triclinic Cu1 Ga1 Hg2 S1 Se1 Te2 in No. 1 by r²SCAN+SOC → volume 27 Å³/atom
monoclinic gallium sesquiselenide, +1.6% biaxial strain in the (001) plane by DFT-r2SCAN → static dielectric constant 10
Hf2Mn3Ir in R-3m, -3% biaxial strain in the (11-20) plane by SevenNet-0 (machine-learned potential) (remark: not the ground state; doubtful: it relaxed to a cell whose proportions differ from the given one's by over 8%; without LO-TO splitting) → highest zone-center phonon 318 cm-1
monoclinic As3 Ga2 In1 in No. 12 by DFT-r2SCAN → density 5.316 g/cm³, mean distance to the nearest neighbour 2.484 Å, lattice constant a 13.84 Å, lattice constant b 4.100 Å, lattice constant c 11.72 Å, β of the conventional cell 115.9 °
triclinic O11 Sc2 Si3 Sn1 in No. 1 by DFT-PBEsol → theoretical smallest direct gap 3.676 eV
anti-CdI2-type dititanium monoxide in No. 164 by DFT-HSE06 → density of states within about 0.4 eV of the Fermi level 0.253 states/eV per atom
monoclinic Al2 As1 B4 P3 Sb2 in No. 8 by DFT-r2SCAN → hole mass (harmonic mean over directions) 0.271 m_e, highest zone-centre vibration of the computed cell 698.3 cm⁻¹, energy of mixing from AlB2P2Sb and AlB2As2Sb in the P3m1 structure -23.70 meV/atom
Cs2K2ZnAs2 in R-3m, on the lattice of Cs2K2ZnSb2 by DFT-PBEsol (remark: without LO-TO splitting) → highest zone-center phonon 290 cm-1
tetragonal B1 Ca1 N2 Na1 in No. 119 by DFT-PBEsol → lowest optical phonon at the zone centre (negative if imaginary) 132.5 cm⁻¹, mean electronic relative permittivity 3.083, long-wavelength refractive index (mean over directions) 1.756, birefringence (extraordinary less ordinary index) 0.174
rhombohedral Al1 Cd1 Sb1 Se1 in No. 160 by CAM-B3LYP → lowest optical phonon at the zone centre (negative if imaginary) 51.87 cm⁻¹
triclinic Ge3 N16 Si9 in No. 1 by DFT-r2SCAN → formation energy -1.0 eV/atom
hexagonal Ge1 Ta1 in No. 187 by r²SCAN+D3(BJ)-ATM → resistivity times mean free path, ρλ (in the basal plane) 11.72 10⁻¹⁶ Ω m², resistivity times mean free path, ρλ (along c) 12.86 10⁻¹⁶ Ω m²
tetragonal Hg1 Zr5 in No. 123 by DFT-PBEsol (remark: without LO-TO splitting) → highest zone-center phonon 197 cm-1
monoclinic dicopper tin trisulfide in No. 9, at 3 GPa by HISS → volume 19 Å³/atom [lab value: Cu2SnS3 (Cc) at ambient pressure: volume 20.11 Å³/atom (diffraction)]
orthorhombic Mo1 O4 W1 in No. 65, -0.75% uniaxial strain along [001] by DFT-HSE06 → theoretical band gap 0.0 eV
tetragonal Al4 Nb3 Ti3 W2 in No. 139 by TPSS → formation energy -0.2 eV/atom
SrCa3Sn2O8 in Pm by rigid-ion Morse (force field) → volume 14 Å³/atom
BaZnOTe in P63mc by DFT-r2SCAN → density 5.550 g/cm³, mean distance to the nearest neighbour 2.269 Å, lattice constant a 4.322 Å, lattice constant c 12.81 Å, mean distance from the Te site to its 3 nearest neighbours 2.702 Å
CaInLaGa in F-43m by PBEsol+D3 → theoretical band gap 0.0 eV
tetragonal C1 Hf1 In1 Sc2 in No. 123, +0.5% uniaxial strain along [110] by vdW-DF-cx → volume 18 Å³/atom
orthorhombic scandium orthoarsenate in No. 65 by PET-OMAD-S (machine-learned potential) → lowest optical phonon at the zone centre (negative if imaginary) 121.7 cm⁻¹, mean lattice thermal conductivity at 300 K 24.03 W/(m K), mean lattice thermal conductivity at 300 K with a single isotope of each element 24.06 W/(m K)
rhombohedral Al5 As1 P3 Sb1 in No. 160 by r²SCAN0 → theoretical band gap 1.5 eV
orthorhombic Ge2 Se1 Te1 in No. 25 by PET-OMat-S (machine-learned potential) → volume 26 Å³/atom
tetragonal Ge2 Si1 in No. 141, -1% biaxial strain in the (110) plane by PET-MAD-S 1.6 (machine-learned potential) → energy relative to the unstrained cell 1.616 meV/atom, mean in-plane stress, positive in tension -1.230 GPa